DFT results

HfSnO₄ (space group R3̄m) by DFT-PBEsol → formation energy -2.51 eV per atom
VSnO₄ (space group Pnc2) by DFT-r2SCAN → formation energy -2.22 eV per atom
SiS₂ (space group P6₂22) by DFT-PBEsol → formation energy -0.42 eV per atom [observed: SiS2 (Ibam): formation enthalpy = -0.8658 eV/atom (298 K)]
BaSrNI (space group R3m) by SevenNet-l3i5 (machine-learned potential) → shear modulus (Hill average) 16.91 GPa, Young's modulus (Hill average) 43.87 GPa, elastic constant C11 58.94 GPa, elastic constant C12 28.28 GPa, elastic constant C13 19.76 GPa, elastic constant C33 71.45 GPa
NbSiC2 (space group P63mc) by SevenNet-0 (machine-learned potential) (remark: doubtful: it relaxed to a cell whose proportions differ from the given one's by over 8%) → volume 12.1 Å³ per atom
Na₂CdSi (space group F4̄3m) by DFT (LDA) → volume 19.1 Å³ per atom
MoSSe (space group P6̄m2), (0001) in-plane biaxial strain of +0.8% by DFT-HSE06 → calculated smallest direct gap 1.140 eV
rutile FeF₂ (space group P4₂/mnm), (001) in-plane biaxial strain of +2% by DFT-r2SCAN (remark: doubtful) → mean distance to the nearest neighbour 1.994 Å
MnCoPdNi (space group Pmmm) by DFT-PBE → volume 12.7 Å³ per atom
AuInCl4 (space group R-3m) by PBE+D3(BJ) → volume 24.9 Å³ per atom
Cd₂Sb₂O₇ (space group C2/m) by DFT-PBE → hole mass (harmonic mean over directions) 2.143 m_e, shear modulus (Hill average) 22.63 GPa, Young's modulus (Hill average) 61.80 GPa, Poisson's ratio (Hill average) 0.365, longitudinal speed of sound in a polycrystal 4.456 km/s
Na₉Sn₄ (space group Cmcm), (001) in-plane biaxial strain of +3% by DFT-r2SCAN → lattice constant a 5.550 Å, lattice constant b 9.623 Å, lattice constant c 28.81 Å, density 2.943 g/cm³, mean distance to the nearest neighbour 3.133 Å, shortest distance from Na to its first shell of neighbours 3.126 Å [observed: Na9Sn4 (Cmcm): a = 5.42, b = 9.39, c = 29.62 Å (diffraction, on the paper's own axes)]
Ga₂AlN₃ (space group I4̄m2), +4.5% shear, axes [100] and [001] by DFT-PBEsol → energy relative to the unstrained cell 11.17 meV/atom, shear stress 7.187 GPa
WMoO6 (space group P4cc), -1% biaxial strain in the (100) plane by DFT-PBEsol → energy relative to the unstrained cell 1.451 meV/atom, mean in-plane stress, positive in tension -1.761 GPa
Ni (space group Cmcm) by rSCAN → density of states at the Fermi level 1.428 states/eV per atom, mean Fermi velocity 2.640 10⁵ m/s, spin polarisation near the Fermi level -78.49 %, largest spin moment on one atom 0.726 μB [observed: Ni (fcc, Fm-3m): ordered moment = 0.6 μB (for Ni, 0 K, neutron diffraction)]
Ga₂AlP₃ (space group Cmc2₁), Cmc21 site ordering, fraction of unlike pairs = 33% by DFT-PBE → formation energy -0.48 eV per atom
CsCl-type CoFe by DFT-PBEsol → mean Fermi velocity 3.691 10⁵ m/s, largest spin moment on one atom 2.722 μB, energy relative to the CuPt type structure -106.1 meV/atom [observed: ordered moment = 2.9 μB (for Fe, ordered alloy, neutron diffraction and magnetometer)]
Fe3Li3Se4 (space group Cm), -3% biaxial strain in the (001) plane by SevenNet-l3i5 (machine-learned potential) (remark: doubtful: it relaxed to a cell whose proportions differ from the given one's by over 8%) → volume 19.1 Å³ per atom
Eu₃STe₂ (space group P3̄m1) by DFT-r2SCAN → volume 31.7 Å³ per atom
CsTlCl3 (space group Fm-3m), +2% uniaxial strain along [111], other dimensions held by DFT-PBE → mean electron effective mass 0.32 electron masses
vacancy-ordered double perovskite Cs2SnCl6 (space group Fm-3m), -2% biaxial strain in the (001) plane by DFT-PBE → volume 34.3 Å³ per atom [observed: unstrained Cs2SnCl6 (Fm-3m): volume = 30.77 Å³/atom (diffraction)]
TaNb₂N₃ (space group Amm2), uniaxially strained by -1% along [100] by DFT-PBE → lattice constant a 5.531 Å, lattice constant b 2.984 Å, lattice constant c 15.52 Å, density 10.60 g/cm³, mean distance to the nearest neighbour 2.203 Å, shortest distance from N to its first shell of neighbours 2.196 Å
Pt₂GeNi (space group Pmn2₁) by DFT-PBE → density of states within about 0.2 eV of the Fermi level 0.746 states/eV per atom
YLuAl2O6 (space group P-3m1), +1.6% biaxial strain in the (0001) plane by DFT-PBE → lattice constant a 3.485 Å, lattice constant c 11.29 Å, density 5.786 g/cm³, mean distance to the nearest neighbour 1.941 Å, shortest distance from Lu to its first shell of neighbours 2.236 Å, longest distance from Lu to its first shell of neighbours 2.236 Å